First-principles data

With PET-OMat-S (machine-learned potential), we obtain for Sc2FeRuIn2 (Amm2) a mean atomic volume of 18.1 A^3/atom.

Calculations on SnAuLa (P6$_3$/mmc, no. 194) with r²SCAN+rVV10 yield a mean atomic volume of 26.5 A^3/atom.

Calculations on Nb2PtAu (I4/mmm) with PET-OMat-S (machine-learned potential) yield a mean atomic volume of 17.0 A^3/atom.

Calculations on ordered PbGeS$_{0.5}$Te$_{1.5}$ (R3m, no. 160) with r²SCAN yield a mean atomic volume of 29.7 A^3/atom.

Calculations on PdTiTe$_4$ (P$\bar{3}$m1, no. 164) with r²SCAN yield a mean atomic volume of 27.7 A^3/atom.

Calculations on AgMnSc$_2$C (P4/mmm, no. 123) (+1.5% uniaxial strain along [001]) with GGA-PBEsol yield a mean atomic volume of 15.6 A^3/atom.

With Stillinger-Weber (force field), we obtain for CdZn2HgSTe3 (Amm2) a mean atomic volume of 28.5 A^3/atom.

With DFT-LDA, we obtain for ordered Ba$_{0.75}$Sr$_{0.25}$ (Cmmm, no. 65) a mean atomic volume of 52.1 A^3/atom.

With r²SCAN, we obtain for Ca3Cd2Sb4 (C2/m) a mean atomic volume of 28.9 A^3/atom.

Calculations on PSe2 (C2) with vdW-DF-cx (remark: doubtful: it relaxed to a cell whose proportions differ from the given one's by over 8%) yield a mean atomic volume of 23.9 A^3/atom.

With MACE-MPA-0 (machine-learned potential), we obtain for ZnLuPO (R$\bar{3}$m, no. 166) a mean atomic volume of 16.0 A^3/atom.

With r²SCAN, we obtain for BiAuRb$_2$ (Cmcm, no. 63) a mean atomic volume of 39.8 A^3/atom.

Calculations on ordered SnSe$_{1.25}$S$_{0.75}$ (Cm, no. 8) with MACE-MPA-0 (machine-learned potential) yield a mean atomic volume of 26.4 A^3/atom.

Calculations on Pb$_3$CdS$_3$Se (R3m, no. 160) with GGA-PBEsol yield a mean atomic volume of 31.8 A^3/atom.

Measurements on PdB2O4 (I-42d) find a volume of 9.24 Å³/atom (diffraction). With r²SCAN, we obtain for PdB$_2$O$_4$ (C2/c, no. 15) a mean atomic volume of 8.8 A^3/atom.

Calculations on Y2ZrP3 (I4/mmm) (+0.5% biaxial strain in the (001) plane) with rev-vdW-DF2 yield a mean atomic volume of 21.0 A^3/atom.

Calculations on Sn2Ge3SeTe4 (R3m) with rVV10 yield a mean atomic volume of 30.2 A^3/atom.

Experimentally, Zn2Ti (P63/mmc) has a volume of 15.19 Å³/atom (diffraction). Calculations on Zn$_2$Ti (P$\bar{3}$m1, no. 164) with vdW-DF3-opt2 yield a mean atomic volume of 14.6 A^3/atom.

With rVV10, we obtain for C$_2$F$_6$S (P2$_1$/m, no. 11) (at 1 GPa) a mean atomic volume of 12.7 A^3/atom.

In the lab, Cu3SbS4 (I-42m) shows a volume of 19.55 Å³/atom (diffraction). With AM05, we obtain for famatinite Cu$_3$SbS$_4$ (I$\bar{4}$2m, no. 121) a mean atomic volume of 19.4 A^3/atom.

Calculations on BiInSe$_2$Te (Cm, no. 8) with r²SCAN+D3(BJ) yield a mean atomic volume of 29.1 A^3/atom.

With r²SCAN, we obtain for Zr3Zn (Pm-3m) a mean atomic volume of 20.5 A^3/atom.

As measured, CdO (Fm-3m) has a volume of 12.94 Å³/atom (diffraction). With PET-OMAD-S (machine-learned potential), we obtain for CdO (P63/mmc) a mean atomic volume of 15.2 A^3/atom.

With r²SCAN, we obtain for BiNiHf (F$\bar{4}$3m, no. 216) (+1.5% biaxial strain in the (110) plane) a mean atomic volume of 20.3 A^3/atom.